Calculations on powellite (CaMoO4) with HSE06+D3 yield a unit-cell parameter a of 5.181 angstrom and a c lattice constant of 11.296 angstrom. In experiments on it, a = 5.226, c = 11.43 Å (scheelite, 298 K, X-ray diffraction).

With DFT (r2SCAN), we obtain for Tl2TeBr6 [P4/mnc] a unit-cell parameter a of 7.408 angstrom and a c lattice constant of 11.112 angstrom. Experimentally, it has a = 7.468 Å (X-ray powder diffraction).

With DFT (r2SCAN), we obtain for tetragonal BaMoO4 a unit-cell parameter a of 5.615 angstrom and a c lattice constant of 12.761 angstrom. Experiment gives it a = 5.584, c = 12.822 Å (scheelite, tetragonal, 300 K, powder XRD).

With HSE06+D3, we obtain for monoclinic As2Te3 a unit-cell parameter a of 13.965 angstrom, a cell length b of 3.961 angstrom, a c lattice constant of 9.651 angstrom and a β of 95.46 degrees. Experimentally, As2Te3 (C2/m) has a = 14.4 Å (300 K, on the paper's own axes).

Calculations on Cs2Hg6S7 [P4_2nm] with DFT (r2SCAN) yield a unit-cell parameter a of 14.145 angstrom and a c lattice constant of 4.210 angstrom. When it is measured, a = 13.958, c = 4.159 Å (tetragonal).

Calculations on omeiite (OsAs2) [Pnnm] with r2SCAN+rVV10 yield a unit-cell parameter a of 5.410 angstrom, a cell length b of 6.193 angstrom and a c lattice constant of 3.028 angstrom. Experimentally, it has a = 5.412, b = 6.19, c = 3.013 Å (on the paper's own axes).

Calculations on defect stannite HgIn2Te4 with BEEF-vdW yield a unit-cell parameter a of 6.372 angstrom and a c lattice constant of 13.070 angstrom. In the lab, it shows a = 6.186, c = 12.37 Å (defect stannite).

With r2SCAN+D4, we obtain for Tl2Cu2SnS4 [Ibam] a unit-cell parameter a of 5.278 angstrom, a cell length b of 11.405 angstrom and a c lattice constant of 13.527 angstrom. Measurements on it find a = 5.379, b = 11.268, c = 13.413 Å (175 K, diffraction, on the paper's own axes).

With rVV10, we obtain for YbB6 [Pm-3m] a unit-cell parameter a of 4.119 angstrom. In experiments on YbB6 (Pm-3m), a = 4.13 Å (D2_1 (CaB6 type)).

Calculations on chalcopyrite AgFeSe2 with optB86b-vdW yield a unit-cell parameter a of 5.877 angstrom and a c lattice constant of 10.855 angstrom.

With rev-vdW-DF2, we obtain for YFe3 [R-3m] a unit-cell parameter a of 5.032 angstrom and a c lattice constant of 24.019 angstrom. When YFe3 (R-3m) is measured, a = 5.133, c = 24.6 Å (PuNi3 type).

Calculations on rock-salt AgCl with optB86b-vdW yield a unit-cell parameter a of 5.520 angstrom. As measured, AgCl (Fm-3m) has a = 5.547 Å (sodium chloride structure).

Calculations on Cu12Sb4S13 tetrahedrite with PBE+D3 yield a unit-cell parameter a of 10.205 angstrom. In experiments on it, a = 10.391 Å (tetrahedrite).

Calculations on Be4Si2O7(OH)2 [Cmc21] with DFT (LDA) yield a unit-cell parameter a of 8.595 angstrom, a cell length b of 14.894 angstrom and a c lattice constant of 4.510 angstrom. In experiments on it, a = 8.713, b = 15.268, c = 4.568 Å (diffraction, on the paper's own axes).

With DFT (r2SCAN), we obtain for Y5Sn3 [P63/mcm] a unit-cell parameter a of 8.958 angstrom and a c lattice constant of 6.600 angstrom. As measured, it has a = 8.902, c = 6.536 Å (diffraction).

With rev-vdW-DF2, we obtain for type-II clathrate Na3Si17 a unit-cell parameter a of 14.762 angstrom. Experiment gives it a = 14.712 Å (clathrate-II, 300 K, synchrotron powder XRD).

Calculations on Mn2O3 [Pbca] with B3LYP yield a unit-cell parameter a of 9.493 angstrom, a cell length b of 9.541 angstrom and a c lattice constant of 9.446 angstrom. In experiments on it, a = 9.405, b = 9.423, c = 9.416 Å (diffraction, on the paper's own axes).

With vdW-DF3-opt2, we obtain for Re3B [Cmcm] a unit-cell parameter a of 2.894 angstrom, a cell length b of 9.373 angstrom and a c lattice constant of 7.306 angstrom. Experiment gives it a = 2.89, b = 9.313, c = 7.258 Å (diffraction, on the paper's own axes).

With vdW-DF3-opt2, we obtain for FeSi-type ReSi a unit-cell parameter a of 4.785 angstrom. Measurements on it find a = 4.775 Å (powder).

Calculations on β-Ga2O3 with vdW-DF-cx yield a unit-cell parameter a of 12.299 angstrom, a cell length b of 3.058 angstrom, a c lattice constant of 5.832 angstrom and a β of 103.77 degrees. In experiments on it, a = 12.2 Å (beta (monoclinic), 300 K, on the paper's own axes).

With revTPSS, we obtain for Cr7C3 [Pnma] a unit-cell parameter a of 4.456 angstrom, a cell length b of 6.867 angstrom and a c lattice constant of 11.977 angstrom. As measured, it has a = 4.526, b = 7.01, c = 12.142 Å (diffraction, on the paper's own axes).

With AM05, we obtain for cubic SrCl2 a unit-cell parameter a of 6.970 angstrom. Experiment gives SrCl2 (Fm-3m) a = 7 Å (cubic).

Calculations on MoI2 [Cmce] with HSE06+D3 yield a unit-cell parameter a of 15.235 angstrom, a cell length b of 12.368 angstrom and a c lattice constant of 12.351 angstrom. Measurements on it find a = 15.803, b = 12.562, c = 12.562 Å (diffraction, on the paper's own axes).

With optB86b-vdW, we obtain for double perovskite Cs2NaBiCl6 a unit-cell parameter a of 10.816 angstrom. When it is measured, a = 10.839 Å (cubic double perovskite, single crystal, 300 K, X-ray diffraction).